With r2SCAN+SOC, we obtain for orthorhombic LaTe3 (Cmcm, no. 63) (remark: The undoped crystal's own electrons and holes change the coefficient by 10 μV/K or more up to 10²¹ per cm³ at 300 K, up to 10²¹ at 600 K and up to 10²¹ at 900 K, and the second set's often at heavier doping and lower temperature too. Those values, of which some even have their sign reversed, hang on the overlap, and on giving electrons and holes the same relaxation time. r2SCAN can close a real gap. HSE06 gives these bands no gap) an intrinsic Seebeck coefficient along the a axis at 600 K of -4 uV/K, an intrinsic Seebeck coefficient along the a axis at 900 K of -6 uV/K, an undoped thermopower at room temperature with ∇T along b of 10 uV/K and an undoped thermopower at 600 K with ∇T along b of 49 uV/K.
Calculations on ScHfCo (C2/m) with r2SCAN+SOC yield a MAE/V of 0.74 MJ/m³ and a magnetic anisotropy energy (MAE) of 0.26 meV per magnetic atom.
With r2SCAN+SOC, we obtain for trigonal PbMnIrO6 (P-31c, no. 163) an orbital contribution to the Mn magnetic moment with spins oriented along the c axis of -0.026 μB, an orbital contribution to the Ir magnetic moment with spins oriented along the c axis of -0.028 μB, an orbital contribution to the O magnetic moment with spins oriented along the c axis of 0.014 μB, an orbital magnetic moment of iridium with spins along [1 −1 0] of 0.013 μB and an orbital magnetic moment of oxygen with spins along [1 −1 0] of 0.009 μB.
Calculations on LaV3O9 (C2221) with r²SCAN yield an rms displacement u_rms of O along [100] at T = 298 K of 0.155 Å, an rms displacement of O along the b axis at 298 K of 0.156 Å and a √⟨u_c²⟩ of O at 298 K of 0.171 Å.
Calculations on the 2D heterostructure BiTeBr/BiTeI with r2SCAN+rVV10 yield a dipole-induced potential step at the interface of 0.01 eV.
Calculations on mobile electrons in orthorhombic Ba5Nb2O10 (Cmc2_1, no. 36) with r2SCAN+SOC yield a peak thermoelectric power factor per relaxation time at 600 K of 12 ×10¹⁰ W/(m K² s) and a peak thermoelectric power factor per relaxation time at 900 K of 15 ×10¹⁰ W/(m K² s).
With r2SCAN with HSE06 band edges, we obtain for Mn_Hf in orthorhombic Hf2N2S (Immm, no. 71) (in the growth that favours it most) (remark: further charges may be stable) a formation energy with the Fermi level at midgap of 1.44 eV.
Calculations on W on Nb's site in Ca3Al3NbSi2O14 (P321) with r2SCAN with HSE06 band edges yield a zero-phonon line (ZPL) for hole capture at q = 0 of 4.22 eV, a lattice relaxation energy for hole capture by the 0 charge state of 1.12 eV, a ⟨ħω⟩ (h⁺ capture, initial q = 0) of 83 meV, a lower bound on the Huang–Rhys factor S for hole capture in charge state 0 of 13.6, a classical activation energy for non-radiative capture of a hole by the defect with charge 0 of 2.12 eV and a PL peak position for radiative hole capture by the 0 charge state of 3.09 eV.
With r²SCAN, we obtain for orthorhombic BaPt2Zn5 (Immm, no. 71) an EFG tensor eigenvalue Vzz for Pt of 4.47 ×10²¹ V/m² and a ηQ(Pt) of 0.05.
With r2SCAN with HSE06 band edges, we obtain for vanadium substituting for Y in tetragonal YOF (P4/nmm, no. 129) a (2−/−) CTL above the VBM of 5.62 eV, a (2−/−) CTL below the CBM of 1.02 eV, a (3−/2−) CTL above the VBM of 6.20 eV, a (3−/2−) CTL below the CBM of 0.43 eV, a (4−/3−) CTL above the VBM of 6.59 eV and a (4−/3−) CTL below the CBM of 0.04 eV.
Calculations on monolayer PbI2 on Sb(0001) with r2SCAN+rVV10 with HSE06 band edges (remark: this method failed a lab check: a barrier's change between two contacts, against spectra) yield a φBn of -0.039 eV.
Calculations on PbCrO4 (P21/c) (on the r2SCAN structure) with G₀W₀@PBE yield a calculated Eg (direct) of 3.32 eV. Measurements on it find a band gap of 2.3 eV (monazite, monoclinic P21/n, optical absorption).
Calculations on monoclinic EuGa2(SeO3)4 (P2/m, no. 10) with r2SCAN+U yield a Curie point of 0.17 K, a TMF of 0.56 K, a Weiss temperature of 0.56 K and a magnon bandwidth W of 0.083 meV.
Calculations on tetragonal FrMnAs (P4/nmm, no. 129) with r²SCAN yield a critical temperature for antiferromagnetic order of 319 K and a max. magnon speed of 31 km s⁻¹.
With r2SCAN+rVV10 with HSE06 band edges, we obtain for a rhombohedral CuInO2(01-12)/cubic PbSe(110) junction (remark: this method missed its lab check) a conduction-band edge of CuInO2 above that of PbSe of 0.76 eV.
With r2SCAN with HSE06 band edges, we obtain for O_i in normal spinel Mg2TiO4 (in the growth that favours it most) a charge-state +2 formation energy (EF at the VB maximum) of 0.92 eV.
With r²SCAN, we obtain for NbO2F (Cc) a single-axis rms displacement u_rms (Nb, 0 K) of 0.033 Å, a single-axis rms displacement u_rms (O, 0 K) of 0.064 Å and a single-axis rms displacement u_rms (F, 0 K) of 0.067 Å.
With HSE06+SOC, we obtain for triclinic CuC2NH2Br (P-1, no. 2) an undoped Seebeck coefficient at 900 K in the density-of-states scattering model of 581 uV/K.
With r²SCAN, we obtain for monoclinic Ca2AlRhO6 (C2/m, no. 12) a magnon stiffness of 190 meV Å² and a magnetic exchange stiffness (Aex) of 1.4 pJ/m.
Calculations on Co3Al2Si (P4/mmm) with r²SCAN yield a position of the lowest plasmon resonance of 21.43 eV and a hyperbolic spectral bandwidth Δ(ħω) of 0.00 eV.
Calculations on the 197Au Mössbauer spectrum of Ag2AuBi (Cmcm) with r²SCAN yield a quadrupolar splitting for Au of -0.96 mm/s, an EFG tensor eigenvalue Vzz for Au of -8.77 ×10²¹ V/m² and a ηQ(Au) of 0.47.
Calculations on tetragonal MgFeSn4 (I4/mcm, no. 140) with r²SCAN yield a critical temperature for antiferromagnetic order of 710 K, a TMF of 780 K, a Weiss temperature of -595 K, a magnon bandwidth W of 265 meV and a max. magnon speed of 170 km s⁻¹.
Calculations on monoclinic Ba8Rh2Pd (C2/m, no. 12) with r²SCAN yield a magnetic moment per atom of 0.0 μB per atom.
Calculations on tetragonal Fe2CoZn (P4/mmm, no. 123) with r2SCAN+SOC yield an orbital contribution to the Fe magnetic moment with spins oriented along the c axis of 0.058 μB, an orbital contribution to the Zn magnetic moment with spins oriented along the c axis of -0.003 μB, an orbital magnetic moment of iron with spins along the a axis of 0.051 μB and an orbital magnetic moment of zinc with spins along the a axis of -0.003 μB.
With r2SCAN with HSE06 band edges, we obtain for As on Si's site in Lu2Si2O7 (C2/m) (in the growth that favours it most) a formation energy with the Fermi level at midgap of 0.94 eV.
With r2SCAN+SOC, we obtain for Ag2MnSnS4 (I-42m) an orbital magnetic moment of manganese with spins along [014] of 0.004 μB and an orbital magnetic moment of manganese with spins along the a axis of 0.003 μB.
Calculations on monoclinic BaTi2O5 (C2/m, no. 12) with GW (G₀W₀@r2SCAN) yield a calculated E_gap of 3.5 eV. When BaTi2O5 (C2) is measured, the optical gap is 3.4 eV (roughly, at an unstated temperature, from the optical absorption edge, on a single crystal).
Calculations on tetragonal Rh2MnGa (P4/mmm, no. 123) with r2SCAN+SOC yield an orbital contribution to the Rh magnetic moment with spins oriented along the c axis of -0.002 μB, an orbital contribution to the Mn magnetic moment with spins oriented along the c axis of 0.021 μB, an orbital moment μL of Rh for b-axis magnetisation of 0.002 μB and an orbital moment μL of Mn for b-axis magnetisation of 0.019 μB.
With r2SCAN with HSE06 band edges, we obtain for Gd_Ba in orthorhombic Ba2Sn (Pnma, no. 62) (site 4c at 0.15 0.25 0.58, in the growth that favours it most) (remark: further charges may be stable) a charge-state +1 formation energy (EF at the VB maximum) of -0.02 eV and a charge-state 0 formation energy (EF at the VB maximum) of 0.34 eV.
With r²SCAN, we obtain for gold-197 Mössbauer spectra of orthorhombic Th4Pt3Au (Imm2, no. 44) a quadrupolar splitting for Au of 1.65 mm/s, an EFG tensor eigenvalue Vzz for Au of 15.1 ×10²¹ V/m² and a ηQ(Au) of 0.43.
Calculations on TlAg2IrCl6 (R-3) with r2SCAN+rVV10 yield an absolute value of eQV_zz/h at the iridium nucleus of 0.406 MHz and a highest nuclear quadrupole resonance frequency of iridium of 0.203 MHz.
Calculations on Se_Mo in 3R-MoSeS with HSE yield a (−/0) CTL above the VBM of 0.52 eV, a (−/0) CTL below the CBM of 0.85 eV, a (2−/−) CTL above the VBM of 1.16 eV and a (2−/−) CTL below the CBM of 0.21 eV.